L10 ZrHg (P4/mmm): calculated and measured properties

Volume
- measured: 20.65 Å³/atom (diffraction)
- calculated, LDA: 19.9 Å³/atom
- calculated, PBEsol: 20.47 Å³/atom